Calculated properties

Sr3LaBi3 (No. 9) by perturbation theory (r2SCAN) -> optical dielectric constant (AMSET input) 12.4
SrCaO2 (No. 166) by DFT-r2SCAN -> density 4.30 g cm⁻³, E_hull (compound itself excluded from the hull) 28 meV atom⁻¹, cohesive energy per atom 5.46 eV per atom
Cu3Mg2SbO6 (No. 167) by DFT-r2SCAN -> density 5.34 g cm⁻³, E_hull (compound itself excluded from the hull) -23 meV atom⁻¹, cohesive energy per atom 4.59 eV per atom
Hf3Ge (P42/n), (310) surface by DFT-r2SCAN -> surface energy per unit area 2.0 J m-2
LaNdRhIrO6 (P21), (10-1) surface by DFT-r2SCAN -> surface energy per unit area 1.6 J m-2
NaAgSbAs (No. 33), temperature: 900, bands: hse06, carriers: electrons, doping: 19 by perturbation theory (r2SCAN) -> optical dielectric constant (AMSET input) 14.3
orthorhombic germanium monosulfide (No. 62) by optB86b-vdW -> atomic volume 21 Å³/atom [measured: volume 20.54 Å³/atom (diffraction)]
V2CoNi (No. 123) by DFT-PBEsol -> magnetic moment 0.0 Bohr magnetons per atom
LiGaGeSi4As2 (No. 156) by r2SCAN+rVV10 -> magnetic moment 0.0 Bohr magnetons per atom
RbNa2CoV2O8 (No. 164) by r2SCAN+rVV10 -> calculated bandgap 1.9 eV
CoAl(BO3)2 (No. 155), ISPIN = 1 by DFT-r2SCAN -> E_form -2.4 eV per atom
V2O5 (vanadia) (No. 135) by r2SCAN+U (remark: without LO-TO splitting) -> highest Γ-point phonon frequency 1094 cm^-1 [measured: V2O5 (Pmmn): highest zone-centre phonon 992 cm⁻¹ (Raman spectroscopy)]
Bi2NiMnO6 (bismuth nickel manganese oxide) (No. 14), double counting: following, bands: r2scan, kelvin: 600, wavelength: 633 by r2SCAN+DMFT at 600 K with no U on the anions -> PM-state gap in the DMFT optical-response calculation 1.8 eV, R(633 nm) from DMFT 26 %, optical absorption coefficient α at λ = 633 nm (DMFT) 1.0 per μm, DMFT absorption onset (α = 5 μm⁻¹) in the insulating state 2.3 eV, fraction of incident solar energy absorbed by the 200 nm insulating layer in DMFT 27 %
ReOs2GaGe4 (No. 118) by DFT-HSE06 -> calculated bandgap 1.5 eV
CuPt-ordered InGaAs2, temperature: 300 by r2SCAN+rVV10 -> c-axis lattice thermal conductivity at 300 K from the Boltzmann transport equation with r2SCAN 17.61 W/m·K [measured: In0.5Ga0.5As (alloy, F-43m): thermal conductivity 0.05 W/(cm K) (polycrystal, lattice part, minimum of the alloy series)]
MgP4 (magnesium tetraphosphide) (No. 15) by r2SCAN+rVV10 -> E_form -0.4 eV per atom